First-principles data

Q: What does hybrid DFT (HSE06) give for GaAlPAs in Pmm2 (+1.5% biaxial strain in the (100) plane)?
A: The calculated smallest direct gap is 2.118 eV.

Q: What does DFT (r2SCAN) give for ε-Ti<sub>2</sub>N (-1.2% biaxial strain in the (110) plane)?
A: The lattice constant a is 4.930 Å, the lattice constant c is 2.991 Å, the density is 5.015 g/cm³, the mean distance to the nearest neighbour is 2.058 Å, the shortest distance from Ti to its first shell of neighbours is 2.050 Å and the longest distance from Ti to its first shell of neighbours is 2.084 Å.
When unstrained Ti2N (P42/mnm) is measured, a = 4.945, c = 3.034 Å (database) and the density is 4.91 g/cm³ (X-ray density).

Task: estimate the DFT (LDA) result for YAgSi in P6<sub>3</sub>/mmc.
Answer: calculated band gap 0.00 eV

Task: estimate the PET-OMat-S (machine-learned potential) result for Ga2InNAs2 in P3m1.
Answer: shear modulus (Hill average) 11.55 GPa, Young's modulus (Hill average) 32.62 GPa, elastic constant C11 66.98 GPa, elastic constant C12 62.60 GPa, elastic constant C13 43.23 GPa and elastic constant C33 140.3 GPa

Q: What does hybrid DFT (HSE06) give for NiC<sub>2</sub>O<sub>4</sub> in P2<sub>1</sub>/c?
A: The net moment is 0.00 μB/atom.

Q: What does hybrid DFT (HSE06) give for ScAuV2O7 in C2?
A: The density is 4.948 g/cm³, the mean distance to the nearest neighbour is 1.768 Å, the lattice constant a is 7.286 Å, the lattice constant b is 8.420 Å, the lattice constant c is 5.168 Å and the β of the conventional cell is 105.2 °.

Q: What does DFT (r2SCAN) give for Cu<sub>2</sub>SO<sub>3</sub> in P2<sub>1</sub>/c (-0.8% biaxial strain in the (010) plane) (remark: doubtful)?
A: The hole mass (harmonic mean over directions) is 5.731 m_e.

Task: estimate the DFT (LDA) result for CrFe5Al2 in I4/mmm.
Answer: density of states within about 0.2 eV of the Fermi level 0.973 states/eV per atom, spin polarisation near the Fermi level 31.37 %, shear modulus (Hill average) 117.7 GPa, Young's modulus (Hill average) 302.7 GPa, elastic constant C11 411.6 GPa and elastic constant C12 76.30 GPa

Q: What does PET-OMat-S (machine-learned potential) give for Zr<sub>3</sub>Fe<sub>2</sub>Cu in Cmmm?
A: The energy of formation is -0.17 eV/atom.

Task: estimate the GLLB-SC result for Cd3Zn2Te5 in Cm.
Answer: calculated smallest direct gap 1.454 eV
Experiment gives Zn0.40Cd0.60Te (alloy, F-43m) a band gap of 1.84 eV (film, 4.5 K, exciton photoluminescence plus binding energy).

Task: estimate the DFT (LDA) result for Cu<sub>3</sub>BiTe<sub>4</sub> in P-43m.
Answer: volume 27.2 Å³/atom

Task: estimate the v2-sregTM result for BaPbHfNbO6 in P4/nmm.
Answer: density of states within about 0.4 eV of the Fermi level 0.332 states/eV per atom